First-principles data

MACE-MPA-0 (machine-learned potential) gives Ni$_3$Co$_3$FePt [P4mm] a Voigt–Reuss–Hill shear modulus of 97.61 GPa, a VRH-averaged elastic modulus E of 252.1 GPa, a c$_{11}$ of 286.1 GPa, a c$_{12}$ of 150.4 GPa, a c$_{13}$ of 163.0 GPa and a c$_{33}$ of 286.6 GPa.
HSE06@PBE gives Al$_4$P$_3$As [Amm2] a theoretical smallest valence-to-conduction band gap at the same k-point of 2.136 eV.
PBE+D3(BJ) gives InTlNP [R3m] (P = 3 GPa) a DOS at E$_F$ of 0.189 states/eV per atom.
PBEsol gives β-Si$_3$N$_4$ [P6$_3$/m] a total (electronic + ionic) dielectric constant of 8.2. When it is measured, the static permittivity is 7.9 (ceramic, hot-pressed, at 10 GHz).
Tersoff (force field) gives GeSi$_5$ [I$\bar{4}$m2] ((110) biaxial strain, ε = -1%) a lowest q = 0 optical phonon frequency ν$_{opt}$ (minus sign if imaginary) of 165.9 1/cm.
PBE0@PBE gives SiCO$_4$ [C2] (P = 7.5 GPa) a theoretical bandgap energy of 7.66 eV.
PBE predicts that SnZnO$_3$ [C2/m] has a m$_e$* of 0.23 m_e.
PBE gives TiGe$_2$ [Immm] a volume per atom of 16.4 Å³/atom. When TiGe2 (Fddd) is measured, the volume is 15.97 Å³/atom (diffraction).
SevenNet-0 (machine-learned potential) gives Ti$_2$ZrTaO$_8$ [Cmm2] a volume per atom of 11.8 Å³/atom.
WC predicts that Zn$_2$CdMgS$_4$ [P3m1] (P3m1 chemical order, 40% hetero-pairs) (remark: doubtful: it includes the strain energy of another functional's geometry) has a relative energy taking the P3m1 atomic ordering with 20% unlike-species pairs as zero of 3.362 meV atom⁻¹.
PBEsol predicts that WHfO$_5$ [I4mm] has a theoretical bandgap energy of 1.45 eV.
LDA+SOC gives Ni$_2$PtPdSi$_4$ [Pm] (+3% uniaxial strain parallel to [010]) a theoretical bandgap energy of 0.00 eV.
PET-OMat-S (machine-learned potential) gives Sn$_7$Zr$_{10}$ [P$\bar{3}$1m] a volume per atom of 22.8 Å³/atom.
PBE predicts that Cd3Zn2S5 [R3m] (+1% uniaxial strain along [11-20]) has a volume per atom of 23.7 Å³/atom.
GLLB-SC predicts that Al$_3$YO$_6$ [C2/m] ((001) biaxial strain, ε = -1.2%) (remark: doubtful) has a hole effective mass m$_h$* harmonically averaged over directions of 1.810 m_e.
PET-OMAD-S (machine-learned potential) gives Sn$_2$Ge$_3$Se$_2$Te$_3$ [Cm] ((001) in-plane biaxial strain of +3%, no out-of-plane cell relaxation) a strain energy E$_s$ of 13.28 meV atom⁻¹ and a mean biaxial stress (tension positive) of 2.434 GPa.
PBEsol predicts that AlSc$_2$YN$_4$ [Cmme] has a relative energy E$_{rel}$ (reference: I4/mmm ordering) of 27.72 meV atom⁻¹.
PBEsol predicts that galena (PbS) [Fm$\bar{3}$m] (-1.5% uniaxial strain parallel to [001]) has a volume per atom of 25.4 Å³/atom. Experimentally, unstrained PbS (Fm-3m) has a volume of 25.98 Å³/atom (200 K, diffraction).
revTPSS gives Cu$_2$MgSiSe$_4$ [Pmn2$_1$] a m$_e$* of 0.15 m_e.
SevenNet-0 (machine-learned potential) predicts that NbLaBa$_2$O$_6$ [C2/m] ((010) biaxial strain, ε = -0.8%) has a volume per atom of 16.5 Å³/atom. As measured, unstrained NbLaBa2O6 (C2/m) has a volume of 16.10 Å³/atom (diffraction).
GFN1-xTB (tight binding) gives hcp Ir a Voigt–Reuss–Hill shear modulus of 71.24 GPa, a VRH-averaged elastic modulus E of 192.0 GPa and a structural energy difference ΔE relative to the fcc phase of 65.96 meV atom⁻¹. Experimentally, Ir (Fm-3m) has a shear modulus of 200 GPa. Experimentally, Ir (fcc, Fm-3m) has a Young's modulus of 520 GPa.
PBE0 gives Cd2HgZnS4 [Cm] a theoretical smallest valence-to-conduction band gap at the same k-point of 2.053 eV.
MACE-MPA-0 (machine-learned potential) gives an ultrathin sheet of ZrSe$_2$ (uniaxial ε = +1.2% along the shortest lattice translation) a lowest q = 0 optical phonon frequency ν$_{opt}$ (minus sign if imaginary) of 116.7 1/cm.
PBEsol predicts that NiTi$_3$Si$_8$ [Cmmm] has a formation energy per atom of -0.34 eV/atom.